DFT results

Q: What does PET-MAD-S 1.6 (machine-learned potential) give for V3PdCu3In in P4mm?
A: The cell volume per atom is 14 Å³/atom.

Q: What does PET-OMAD-S (machine-learned potential) give for In3Sb (indium antimonide) in Pmm2 ((100) biaxial strain, ε = -1.2%) (remark: doubtful: it relaxed to a cell whose proportions differ from the given one's by over 8%)?
A: The cell volume per atom is 26 Å³/atom.

Q: What does PET-OMat-S+D3(BJ) (machine-learned potential) give for AgAuS in Cmcm (-0.75% biaxial strain in the (001) plane)?
A: The cell volume per atom is 20 Å³/atom.

Q: What does GGA-PBEsol give for Hf2N in P42/mnm (at 16 GPa)?
A: The cell volume per atom is 14 Å³/atom.

Q: What does rSCAN give for CaF2-type nickel disilicide?
A: The cell volume per atom is 13 Å³/atom.
Measurements on NiSi2 (Fm-3m) find a volume of 13.17 Å³/atom (diffraction).

Task: estimate the GGA-PBEsol result for PdCoGe2 (palladium cobalt germanide) in Pmm2.
Answer: cell volume per atom 14 Å³/atom

Q: What does DFT-LDA give for intermetallic LaNi2Sn2 in I4/mmm?
A: The cell volume per atom is 20 Å³/atom.

Task: estimate the GGA-PBEsol result for Ni3CoGe2Si2 in Pmm2 (-2.4% axial strain in the [010] direction).
Answer: cell volume per atom 12 Å³/atom

Q: What does non-SCC DFTB (tight binding) give for SiO2 in Pna21 (+1.6% uniaxial strain along [001])?
A: The cell volume per atom is 14 Å³/atom.
As measured, unstrained SiO2 (P3221) has a volume of 12.56 Å³/atom (diffraction).

Task: estimate the LAK result for SnGeSi2O8 in Cmm2 ((001) biaxial strain, ε = -3%).
Answer: cell volume per atom 9 Å³/atom

Q: What does DFT-LDA give for TiVN2 in Pmm2?
A: The cell volume per atom is 9 Å³/atom.

Q: What does DFT-LDA give for muriate of potash?
A: The cell volume per atom is 28 Å³/atom.
As measured, KCl (Fm-3m) has a volume of 30.94 Å³/atom (diffraction).

Task: estimate the r²SCAN result for CuPt-ordered Ga0.5Al0.5As in R3m.
Answer: cell volume per atom 23 Å³/atom

Task: estimate the GGA-PBE result for La2Pd3IrSi4 (lanthanum palladium iridium silicide) in P4mm.
Answer: cell volume per atom 18 Å³/atom

Q: What does GGA-PBE give for MgCaNH in I41md ((100) biaxial strain, ε = -1.5%)?
A: The cell volume per atom is 13 Å³/atom.

Task: estimate the GGA-PBE result for Ba2BiTaO6 (barium bismuth tantalum oxide) in P4/mmm.
Answer: cell volume per atom 16 Å³/atom

Task: estimate the RPBE result for rock-salt ZrC in Fm-3m.
Answer: cell volume per atom 13 Å³/atom
Measurements on ZrC (Fm-3m) find a volume of 12.98 Å³/atom (298 K, diffraction).

Task: estimate the r²SCAN result for WMoIrCoCu4 in Amm2 (-1% biaxial strain in the (001) plane).
Answer: cell volume per atom 13 Å³/atom

Q: What does PET-OMAD-S+D3(BJ) (machine-learned potential) give for WSSe in P-6m2 (P-6m2 order with 7% unlike pairs)?
A: The cell volume per atom is 18 Å³/atom.

Task: estimate the optB88-vdW result for intermetallic NbMo in Pm-3m.
Answer: cell volume per atom 17 Å³/atom

Task: estimate the EAM (force field) result for WCu5 in P6322 (at 6 GPa).
Answer: cell volume per atom 12 Å³/atom

Task: estimate the DFT-LDA result for 2H-WSe2 in P63/mmc (+0.5% biaxial strain in the (0001) plane).
Answer: cell volume per atom 20 Å³/atom
In experiments on unstrained WSe2 (P63/mmc), the volume is 20.26 Å³/atom (diffraction).

Q: What does MACE-MPA-0+D3(BJ) (machine-learned potential) give for skutterudite iridium triantimonide (-0.8% axial strain in the [111] direction)?
A: The cell volume per atom is 25 Å³/atom.
When unstrained IrSb3 (Im-3) is measured, the volume is 24.76 Å³/atom (diffraction).

Q: What does GGA-PBEsol give for Ag2CuTi in P4/mmm (at 16 GPa)?
A: The cell volume per atom is 14 Å³/atom.

Q: What does GGA-PBEsol give for zinc-blende cadmium(II) sulfide?
A: The cell volume per atom is 25 Å³/atom.
Measurements on CdS (F-43m) find a volume of 24.81 Å³/atom (diffraction).

Task: estimate the SevenNet-0 (machine-learned potential) result for Pb3SnSe4 (lead tin selenide) in P4/mmm.
Answer: cell volume per atom 30 Å³/atom

Q: What does GGA-PBEsol give for KMgLaH6 (potassium magnesium lanthanum hydride) in P3m1?
A: The cell volume per atom is 11 Å³/atom.

Task: estimate the GGA-PBEsol result for BaCaZr2O6 in Amm2.
Answer: cell volume per atom 14 Å³/atom

Task: estimate the PET-OMat-S (machine-learned potential) result for Fe2NiSi (iron nickel silicide) in F-43m (external pressure of 15 GPa).
Answer: cell volume per atom 10 Å³/atom

Q: What does GGA-PBE give for ScLuF6 (scandium lutetium fluoride) in P2/m?
A: The cell volume per atom is 13 Å³/atom.

Task: estimate the r²SCAN result for TlAlPAs in R3m.
Answer: cell volume per atom 25 Å³/atom

Task: estimate the WC result for Si4GeC3 in P-43m.
Answer: cell volume per atom 13 Å³/atom